MS2 run on WHfN₂ [P-6, No. 174] finished: volume = 11.4 Å³ per atom
DFT-PBE run on Sr3MgNb2O9 [P-3m1] finished: volume = 13.2 Å³ per atom
DFT-PBE run on Sb₄PO₄Cl [C2/m, No. 12] finished: volume = 17.9 Å³ per atom
DFT-PBE run on Sn2CGe [R3m] finished: volume = 22.7 Å³ per atom
Stillinger-Weber (force field) run on ZnCd₂Te₃ [Pm, No. 6] finished: volume = 32.0 Å³ per atom
DFT-r2SCAN run on In4GaAs2Bi3 [I-4m2] finished: volume = 32.9 Å³ per atom
MACE-MPA-0 (machine-learned potential) run on TaNi2 [I4/mmm] finished: volume = 13.4 Å³ per atom [experiment: volume 13.23 Å³/atom (diffraction)]
DFT-PBE run on SnAlCu₆ [Pmm2, No. 25] finished: volume = 13.6 Å³ per atom
PET-OMat-S (machine-learned potential) run on CoNiAg2Cu4 [P4/nmm] finished: volume = 13.1 Å³ per atom
PET-OMat-S (machine-learned potential) run on Al₆PtNiCo₂Rh₂ [Imm2, No. 44] finished: volume = 12.9 Å³ per atom
rigid-ion Morse (force field) run on rutile GeO2 [P42/mnm] finished: volume = 9.4 Å³ per atom [experiment: volume 9.23 Å³/atom (diffraction)]
DFT-PBE run on V₂CdZnO₇ [C2, No. 5] finished: volume = 13.5 Å³ per atom
EAM (force field) run on Al₈Co₂PtNi [P422, No. 89] (remark: doubtful: it relaxed to a cell whose proportions differ from the given one's by over 8%) finished: volume = 16.0 Å³ per atom
SevenNet-0 (machine-learned potential) run on ZrRuP (zirconium ruthenium phosphide) [Pnma, No. 62] finished: volume = 15.5 Å³ per atom
MACE-MPA-0 (machine-learned potential) run on bct tin [I4/mmm, No. 139] (remark: doubtful: it relaxed to a cell whose proportions differ from the given one's by over 8%) finished: volume = 27.5 Å³ per atom [experiment: volume 29.51 Å³/atom (diffraction)]
MACE-MPA-0 (machine-learned potential) run on GaAl4As5 [R3m] finished: volume = 23.4 Å³ per atom
DFT-PBEsol run on wurtzite gallium antimonide [P6₃mc, No. 186] finished: volume = 28.5 Å³ per atom
rigid-ion Morse (force field) run on SiO₂ (silicon dioxide) [Pna2₁, No. 33] (remark: doubtful) finished: volume = 15.1 Å³ per atom [experiment: SiO2 (P3121): volume 12.58 Å³/atom (diffraction)]
DFT-PBEsol run on CsCl-type CoSi [Pm-3m] finished: volume = 10.4 Å³ per atom
EAM (force field) run on Au4Ag [R-3m] finished: volume = 16.9 Å³ per atom
DFT-PBE run on Co₃Nb [P6₃/mmc, No. 194] finished: volume = 11.9 Å³ per atom
PET-OMat-S (machine-learned potential) run on Ta₂HfC₃ [Immm, No. 71] finished: volume = 11.6 Å³ per atom
DFT-PBE run on wurtzite CdTe [P63mc] finished: volume = 36.3 Å³ per atom [experiment: CdTe (F-43m): volume 34.01 Å³/atom (diffraction)]
r2SCAN+rVV10 run on SnSSe [P-6m2, No. 187] (remark: doubtful: it relaxed to a cell whose proportions differ from the given one's by over 8%) finished: volume = 24.3 Å³ per atom
PET-OMat-S (machine-learned potential) run on SnPbSSe [P3m1] finished: volume = 28.9 Å³ per atom
MACE-MPA-0 (machine-learned potential) run on TiSi2O6 [C222] finished: volume = 15.9 Å³ per atom
DFT-PBEsol run on rock-salt TiN [Fm-3m] finished: volume = 9.3 Å³ per atom [experiment: volume 9.51 Å³/atom (diffraction)]
DFT-PBEsol run on ZrCo₂Si₂ [I4/mmm, No. 139] finished: volume = 13.1 Å³ per atom
DFT-PBEsol run on V₂NbC₃ [Immm, No. 71] finished: volume = 9.5 Å³ per atom
SevenNet-0 (machine-learned potential) run on monoclinic hafnium dioxide [P2₁/c, No. 14] finished: volume = 11.6 Å³ per atom [experiment: volume 11.53 Å³/atom (diffraction)]
MACE-MPA-0 (machine-learned potential) run on Al₃CoTi₂ [P4mm, No. 99] finished: volume = 14.8 Å³ per atom
GFN1-xTB (tight binding) run on zinc-blende Si₀.₅Ge₀.₅ finished: volume = 23.1 Å³ per atom